compound  space group  case  functional  remark  computed band-gap energy [eV]  observed
Cu6Al5  C2/c  ε_biax = +2% in the (001) plane  r²SCAN  -  0.00  -
HfSiO4  I-4  on the lattice of GeSiO4  HSE  -  6.82  unstrained HfSiO4 (amorphous): band gap 6.0 eV
MnCoAsBr  P3m1  pressurized to 4 GPa  AM05  -  0.00  -
ScLuO3  R-3  -  mBJ  -  5.54  -
LuGaPAs  Pmm2  (010) plane strained biaxially by +1.6%, remaining dimensions unchanged  PBE0@PBE  doubtful: the step to a band edge, which was taken from another method's bands, may not hold here  1.59  -
Cd3ZnS4  Pm  -  HSE06@PBE  -  2.23  -
Sn3Si5  Cmm2  -  HSEsol  -  0.25  -
Ge2Sc2Te5  P-3m1  uniaxial strain ∥ [1-100]: +1%  optB86b-vdW  -  0.73  -
KPt2S3  R-3m  -  r²SCAN  -  1.42  -
In2Sb2S3Te3  -  two-dimensional structure  HSEsol  doubtful: the k-points may have missed a band edge, or a crossing of bands  0.62  -
BiSbO4  Cmmm  -  HSE06@PBE  -  1.81  -
Ge2HfSiN4O2  P1  -1% uniaxial strain along [010]  GGA-PBE  -  2.93  -
BAlN2  C2  -  GGA-PBEsol  -  2.61  -
Mo2CoNiSi2  R-3m  ε_biax = +2% in the (0001) plane  GGA-PBEsol  -  0.00  -
α-quartz SiO2  P3221  ε_biax = -0.75% in the (11-20) plane  r2SCAN+D3(BJ)  -  6.57  unstrained SiO2 (quartz, P3121): band gap 9.0 eV (approximate)
Zn2SSe  Cm  ε_biax = -1% in the (100) plane  HSE06@PBE  -  2.79  -
NiAl7  P-6m2  -  BLYP  -  0.00  -
Hf3Ti3N4  R32  pressurized to 16 GPa  r²SCAN  -  0.00  -
Sc2AlN3  P-3m1  -1% uniaxial strain along [11-20]  rVV10  -  0.39  -
AuNiPdSn  P3m1  ε_biax = -2.4% in the (11-20) plane  PBE+SOC  -  0.00  -
Sr3V2O8  R-3m  -1.2% uniaxial strain along [0001]  r²SCAN  -  4.11  unstrained Sr3V2O8 (R-3m): band gap 3.45 eV (powder, 295 K, UV-visible diffuse reflectance)
PtPdSi2  P21/m  ε_biax = -2% in the (001) plane  r2SCAN+rVV10  -  0.00  -
β-HGaO2  Pmn21  ε_biax = +2% in the (001) plane  GGA-PBEsol  -  3.01  HGaO2 (α, Pnma): optical gap 5.27 eV (direct allowed transition, sol-gel dip-coated film on quartz, UV-VIS absorption)
NiS  Fm-3m  (001) plane strained biaxially by +1%, remaining dimensions unchanged  BLYP  -  0.00  unstrained NiS (hexagonal NiAs-type, low-temperature phase, P63/mmc): band gap 0.15 eV (single crystal, optical reflectivity)